First-principles data

Crystal & Symmetry & System & Theory & Remark & Result & measured \\
\hline
Ca2HfMoO6 & Fm-3m & - & PBEsol+DMFT & - & largest screened d-shell local moment in the paramagnetic phase 1.455 μB; maximum equal-time d-shell moment 2.021 μB; ratio of the quasiparticle effective mass to the band mass 2.987 & - \\
Ta$_{2}$CoIrGe$_{2}$ & #26 & - & MACE-MPA-0 (machine-learned potential) & - & atomic volume 15 A^3/atom & - \\
Be2Zn2STe3 & Pmm2 & - & DFT-LDA & - & orientationally averaged effective hole mass (harmonic average) 0.278 m_0 & - \\
TaCo6Ti5 & Cmmm & at 5 GPa & DFT (PBEsol) & - & electronic DOS in a window of about ±0.4 eV centered on the Fermi energy 1.232 states/eV per atom; spin polarization near the Fermi level 3.85 %; largest single-site spin moment (m$_{max}$) 0.577 μB & - \\
Mn$_{3}$Ge & #223 & - & DFT (PBEsol) & doubtful & magnetization M 0.5 μ_B/atom & Mn3Ge (D0_22, I4/mmm): saturation moment per atom = 0.23 μB (298 K, composition Mn3.4Ge) \\
Al3B4N4P3 & Imm2 & - & DFT-LDA & doubtful & electronic DOS in a window of about ±0.4 eV centered on the Fermi energy 0.138 states/eV per atom & - \\
Mg2SiTe4 & I-42m & - & r2SCAN meta-GGA & - & B$_{0}$ 25 GPa & - \\
Si$_{7}$C$_{3}$ & #8 & - & GFN1-xTB (tight binding) & - & electronic DOS in a window of about ±0.2 eV centered on the Fermi energy 0.078 states/eV per atom & - \\
Mg$_{2}$Hg$_{2}$STe$_{3}$ & #156 & - & r2SCAN meta-GGA & - & elastic stiffness constant C$_{44}$ 10.94 GPa; Poisson's ratio (Hill) 0.363; longitudinal sound velocity v$_{l}$ (polycrystalline) 3.215 km/s; polycrystalline shear wave velocity 1.490 km/s; Debye characteristic temperature from elastic data 157.2 K & - \\
ZnGa$_{2}$S$_{2}$TeSe & #1 & ε = +1.6% along [001], all other strain components zero & HSE06 hybrid DFT & - & calculated energy gap 2.5 eV & - \\
Sr$_{2}$CoAl & #160 & - & N12 & - & formation energy from the elements 0.0 eV/atom & - \\
Pb$_{2}$HgS$_{2}$Cl$_{2}$ & #12 & (001) biaxial strain, ε = +3% & SevenNet-l3i5 (machine-learned potential) & - & atomic volume 34 A^3/atom & - \\
TaTiNb$_{5}$Pd & #71 & +1.2% uniaxial deformation along [100] & BEEF-vdW & - & electronic DOS in a window of about ±0.2 eV centered on the Fermi energy 1.380 states/eV per atom; total energy per atom referenced to zero strain 0.979 meV/atom; uniaxial stress σ (positive in tension) 1.403 GPa & - \\
simple cubic As & - & - & DFT-LDA & - & atomic volume 20 A^3/atom & As (R-3m): volume = 21.33 Å³/atom (78 K, diffraction) \\
Li$_{2}$PbGeS$_{3}$Se & #8 & Cm configuration, 50% heteroatomic pairs & HSE06 hybrid DFT & - & calculated energy gap 2.8 eV & - \\
CuAl$_{4}$MnSe$_{8}$ & #160 & - & DFT (PBEsol) & - & electronic DOS in a window of about ±0.4 eV centered on the Fermi energy 0.250 states/eV per atom; spin polarization near the Fermi level 8.08 %; largest single-site spin moment (m$_{max}$) 3.616 μB & - \\
ScFeSb & #186 & spin-paired calculation & RPA@PBEsol & doubtful: it includes the strain energy of another functional's geometry & energy difference E − E(FM start) 143.5 meV per Fe atom & - \\
MnPt$_{7}$ & #139 & - & PET-OMat-S (machine-learned potential) & - & lowest optical phonon frequency at Γ (imaginary shown as negative) 71.31 cm⁻¹ & - \\
GaAl$_{3}$SbAs$_{3}$ & #156 & (0001) biaxial strain, ε = +1.2% & HSE06 hybrid DFT & - & atomic volume 25 A^3/atom & - \\
SnZrO$_{3}$ & #99 & +1% uniaxial deformation along [110] & MACE-MPA-0+D3(BJ) (machine-learned potential) & - & total energy per atom referenced to zero strain 0.575 meV/atom; uniaxial stress σ (positive in tension) 1.247 GPa & - \\
ZrWCoSi2 & I-4m2 & +3% biaxial strain in the (001) plane, other dimensions held & rMS-RPBEl & - & magnetization M 0.4 μ_B/atom & - \\
Ir$_{3}$Fe$_{3}$Pd & #63 & - & r2SCAN meta-GGA & - & calculated energy gap 0.0 eV & - \\
CaLaFe$_{4}$Ge$_{4}$ & #123 & - & r2SCAN meta-GGA & - & magnetization M 1.1 μ_B/atom & - \\
Ti$_{2}$Cr$_{2}$FeBi$_{2}$ & #87 & - & DFT (PBE) & - & magnetization M 0.6 μ_B/atom & - \\
Mg3YLu2Co2Au & Amm2 & - & TM & doubtful: it includes the strain energy of another functional's geometry & formation energy from the elements -0.2 eV/atom & - \\
C$_{6}$H$_{4}$F$_{4}$Br$_{2}$N$_{2}$ & #2 & lattice parameters set to C$_{6}$H$_{4}$F$_{4}$I$_{2}$N$_{2}$ values & rVV10 & doubtful & CBM effective mass 5.92 m_0 & - \\
Pb$_{6}$S$_{5}$Se & #12 & - & r2SCAN meta-GGA & - & calculated smallest direct gap 0.696 eV & - \\
Fe$_{3}$B$_{2}$ & #127 & at 1.5 GPa & DFT (PBEsol) & doubtful & unit-cell parameter c 2.828 Å & - \\
CsKMgPb & #38 & - & DFT (PBEsol) & - & electronic DOS in a window of about ±0.2 eV centered on the Fermi energy 0.361 states/eV per atom; G$_{Hill}$ 5.28 GPa; E$_{Hill}$ 13.75 GPa; E − E(P21/m) 10.38 meV/atom; Poisson's ratio (Hill) 0.302; longitudinal sound velocity v$_{l}$ (polycrystalline) 2.193 km/s & - \\
CoPd3 & Pmmn & spins parallel & r2SCAN-L & - & magnetization M 0.7 μ_B/atom & CoPd3 (phase not stated): saturation moment per atom = 0.84 μB \\
BiTl$_{2}$FeO$_{6}$ & #1 & spin spiral with a rotation angle of 120° & AM05 & - & magnetization M 0.0 μ_B/atom & - \\
Fr$_{2}$CuCl$_{5}$ & #123 & (001) biaxial strain, ε = -1.5% & r2SCAN meta-GGA & - & atomic volume 34 A^3/atom & - \\